Ti₇Si₄N₁₃ [R3̄m] by DFT-PBEsol => volume 9.9 Å3/atom
NaZr2(PO4)3 [R-3c] by r²SCAN+rVV10 => volume 14.1 Å3/atom; vs lab value: volume = 14.15 Å³/atom (diffraction)